Simulation summary

Formula  Symmetry  System  measured  Functional  Remark  Result
bulk Janus 3R-MoSSe  -  -  -  PBE0@PBE  -  calculated minimum direct band gap 2.882 eV
L11 CoPt  -  treated as non-magnetic  CoPt (P4/mmm): volume 13.34 Å³/atom (diffraction)  PBEsol  -  mean atomic volume 12.7 Å^3/atom
alpha-Sr₃P₂O₈  R3̄m  (0001)-plane biaxial strain: +1.6%, cell clamped out of plane  -  PBE  -  CBM effective mass 0.42 mₑ
AgIn₂  C2/m  -  -  LDA  -  E_f 0.03 eV per atom
Bi₃SbS₆  R3m  -  -  PET-MAD-S 1.6+D3(BJ) (machine-learned potential)  -  E_f -0.46 eV per atom
Ba3Ti2ZrO9  Cmmm  -2.4% biaxial strain in the (001) plane, other dimensions held  -  revTPSS  doubtful  hole conductivity effective mass (directional harmonic mean) 1.209 mₑ
Ga7AlAs8  Pm  -  -  HSE06@PBE  -  calculated minimum direct band gap 1.323 eV
cubic perovskite CaSnO₃  -  -  -  r2SCAN  -  E_f -2.39 eV per atom
BiSb₃SeTe₅  Cm  -  -  PBE+D3  doubtful: it includes the strain energy of another functional's geometry  E_f -0.11 eV per atom
ZrW₂TiSi₄  Pmm2  -  -  LDA  -  density of states within about 0.2 eV of the Fermi energy 0.421 states/eV per atom
HfGeSi4N8  R3m  -1% biaxial strain in the (10-10) plane  -  LDA  -  hole conductivity effective mass (directional harmonic mean) 0.735 mₑ; strain-induced change in total energy 3.545 meV per atom; half-trace of the in-plane stress tensor (compression negative) -5.982 GPa
RuPt₂Ni  P4/mmm  uniaxial strain ∥ [110]: -2.4%  -  PET-OMAD-S (machine-learned potential)  -  strain-induced change in total energy 10.33 meV per atom; uniaxial tensile stress (negative in compression) -10.79 GPa
alpha-CsSnBr₃  -  +2% [110] uniaxial strain, lateral dimensions fixed  -  PBE  without LO-TO splitting  highest-frequency Γ mode without LO–TO splitting 45 cm-1
PtNiAl₂  Pmn2₁  uniaxial strain ∥ [010]: -3%  -  PBE  -  lattice constant a 4.180 Å; b lattice parameter 5.062 Å; c lattice constant 5.237 Å; mass density 9.223 g/cm^3; mean nearest-neighbour distance 2.519 Å; shortest bond length from Al to its first coordination sphere 2.483 Å
YLu₂F₉  P3̄m1  uniaxial strain ∥ [112̄0]: +3%  -  PBEsol  -  mass density 5.948 g/cm^3; mean ε_trans -0.575 %
Cs₂S₃  Cmc2₁  -  -  HSE06@PBE  -  calculated band gap 2.41 eV
VTaGe₄  Pmc2₁  uniaxial strain ∥ [001]: +2%  -  PBE  -  density of states within about 0.4 eV of the Fermi energy 0.570 states/eV per atom
ZrNb3N4  R-3m  at 4 GPa  -  PET-MAD-S 1.6 (machine-learned potential)  -  mean atomic volume 11.0 Å^3/atom
Ruddlesden–Popper Sr₃V₂O₇  -  -  a = 3.839, c = 20.25 Å (tetragonal, polycrystal, powder X-ray diffraction)  PBE  -  mass density 5.211 g/cm^3; mean nearest-neighbour distance 2.103 Å; lattice constant a 3.866 Å; c lattice constant 20.32 Å; average of the 6 shortest interatomic distances from the V site 1.940 Å
InGa₃Al₂P₂As₄  P1  -  -  HSE06  doubtful: it includes the strain energy of another functional's geometry  E − E(P1 order, 50% unlike pairs) 1.644 meV per atom
C  -  2D sheet, in-plane εxx = εyy = +1.2%  -  PW91  -  WF 4.42 eV
PbCdSSe  P4/mmm  -  -  PBEsol  -  lattice constant a 4.052 Å; c lattice constant 5.830 Å; mass density 7.471 g/cm^3; mean nearest-neighbour distance 2.865 Å
GeBi₂Te₄  -  2D sheet  -  r2SCAN  -  calculated minimum direct band gap 1.338 eV
Al₄Te₂SeS  P3m1  (0001)-plane biaxial strain: +1.6%, cell clamped out of plane  -  PBE+D3(BJ)  -  strain-induced change in total energy 4.225 meV per atom; half-trace of the in-plane stress tensor (compression negative) 1.592 GPa
Cs₄HgCdTe₂  R3̄m  biaxial ε∥ = +1%, (0001) plane  -  HSE06@PBE  -  calculated minimum direct band gap 2.364 eV
Ag₃Hg₃Sn₂  Pmm2  -  -  PBE  -  density of states within about 0.2 eV of the Fermi energy 0.407 states/eV per atom
ordered CdSe₀.₅Te₀.₅  P3m1  (112̄0)-plane biaxial strain: -1.5%, cell clamped out of plane  -  Stillinger-Weber (force field)  -  wavenumber of the lowest-lying optical phonon at the Brillouin zone centre (negative if imaginary) 62.99 cm-1
Ce₃Sn  Pm3̄m  using the La₃Sn cell parameters  -  WC  -  net magnetic moment μ 0.92 μ_B/atom
SrHfNi₄Si₄  C2/m  -  -  PBEsol  -  mean atomic volume 14.5 Å^3/atom
ordered Si₀.₅Ge₀.₅  Pmma  -  -  LDA  -  compression modulus 81 GPa
Pb₂CoWS₆  Fm3̄m  at 8 GPa  -  PBE  -  net magnetic moment μ 0.11 μ_B/atom
CrBr₂  C2/m  at 6 GPa  -  LDA  not the ground state; doubtful  mean atomic volume 20.2 Å^3/atom